| Compound | Symmetry | measured | Method | Result |
|---|---|---|---|---|
| TlSbF4 | P21/c | volume 18.04 Å³/atom (diffraction) | r²SCAN | volume 17.8 Å³ per atom |
| Rb4Mg3H10 | Cmce | - | r²SCAN | electron mass (along a) 0.57 m_e; electron mass (along b) 0.57 m_e; electron mass (along c) 0.58 m_e |
| Ce2UTaN6 | P21/c | - | r²SCAN | energy of formation -1.58 eV per atom |
| Tl4MnPu3O12 | Im-3m | - | r2SCAN+U | volume 15.4 Å³ per atom |
| Ca3OsO6 | P21/c | - | r2SCAN shifted to the HSE06 gap | refractive index at 589 nm (at 52° from a) 0.35; refractive index at 589 nm (along b) 1.45; refractive index at 589 nm (at 17° from c) 2.99 |
| RbLiMn2I8 | P-3 | - | r2SCAN+U+rVV10 | magnetisation 0.21 T; spin polarisation at Fermi level 100 % |
| PaCo3P | I4mm | - | r²SCAN | reflectance (450 nm) 59 %; reflectance (550 nm) 61 %; reflectance (633 nm) 58 %; reflectance (650 nm) 58 % |
| Rh2MoGa | P4/mmm | - | r²SCAN | electrons per atom (filled shells, Rh 4d) 8.3; band centre from the Fermi level (filled shells, Rh 4d) -3.26 eV; electrons per atom (filled shells, Mo 4d) 5.0; band centre from the Fermi level (filled shells, Mo 4d) -2.93 eV; electrons per atom (filled shells, Ga 4s) 1.0; band centre from the Fermi level (filled shells, Ga 4s) -7.99 eV |
| GaSiSe3 | P-31m | - | r2SCAN+rVV10 | gap slope with pressure -50.1 meV/GPa; computed gap slope with log volume 1.38 eV; computed least direct gap slope with log volume 0.54 eV; hydrostatic bulk modulus 27.6 GPa |
| InGa2AlSe6 | C2/c | - | r2SCAN+rVV10 | distance to the next valence band 0.06 eV |
| Sr2Ag3GaSn4 | P-4m2 | - | r²SCAN | permittivity at 633 nm (ε1) 0.99; permittivity at 633 nm (ε2) 20 |
| Sr2As | Fm-3m | - | r2SCAN+rVV10 | energy of formation -1.07 eV per atom |